First-principles data

Q: What does PBE+D3 give for silver iodide (AgI) (No. 225) ((001)-plane biaxial strain: +1.6%, cell clamped out of plane)?
A: The computed lowest direct band-gap energy E_dir is 2.430 eV.
In the lab, unstrained AgI (wurtzite, P63mc) shows a band gap of 2.8 eV (300 K).

Task: estimate the HSE06 result for ordered In₀.₂₅Ga₀.₅Al₀.₂₅As (No. 8) ([001] axis strained uniaxially by -0.75%).
Answer: computed lowest direct band-gap energy E_dir 1.557 eV

Q: What does HSE06 give for Ba2ZrTiO6 (P4/mmm)?
A: The computed lowest direct band-gap energy E_dir is 3.528 eV.

Q: What does SCAN give for MgZnO2 (Pmn21) (+2% biaxial strain in the (001) plane)?
A: The computed lowest direct band-gap energy E_dir is 2.327 eV.
Experimentally, MgZnO2 (alloy, P63mc) has a band gap of 4.5 eV (film).

Q: What does PBEsol give for sphalerite-type CdTe (-0.75% equibiaxial strain in (001))?
A: The computed lowest direct band-gap energy E_dir is 0.637 eV.
Experimentally, unstrained CdTe (F-43m) has a band gap of 1.49 eV (300 K).

Task: estimate the PBE0 result for ordered Cs₀.₅Rb₀.₅Cl (No. 164) (+1% equibiaxial strain in (0001)).
Answer: computed lowest direct band-gap energy E_dir 6.968 eV

Task: estimate the GLLB-SC result for Na₂SiO₃ (No. 36) ((010)-plane biaxial strain: +2.4%, cell clamped out of plane).
Answer: computed lowest direct band-gap energy E_dir 8.012 eV

Task: estimate the optB88-vdW result for ZrTiN2I2 (Pmm2) (-2.4% uniaxial strain along [100]).
Answer: computed lowest direct band-gap energy E_dir 0.311 eV

Task: estimate the PBEsol result for potassium copper selenide (K₅CuSe₃) (No. 189) (+0.75% equibiaxial strain in (0001)).
Answer: computed lowest direct band-gap energy E_dir 0.633 eV

Q: What does PBEsol give for CdZnSeTe (P3m1) (+2.25% biaxial strain in the (11-20) plane)?
A: The computed lowest direct band-gap energy E_dir is 0.312 eV.

Q: What does PBEsol give for ordered MgS₀.₈Se₀.₂ (No. 139)?
A: The computed lowest direct band-gap energy E_dir is 2.688 eV.

Q: What does rev-vdW-DF2 give for rhombohedral graphite (C) (No. 166) (initial space group R3̄m, form 2) (remark: doubtful: the gap is so narrow that the bands may be crossed or inverted)?
A: The computed lowest direct band-gap energy E_dir is 0.032 eV.
In experiments on C (Fd-3m), the smallest direct gap is 7.3 eV (ultraviolet reflectance with Kramers-Kronig analysis).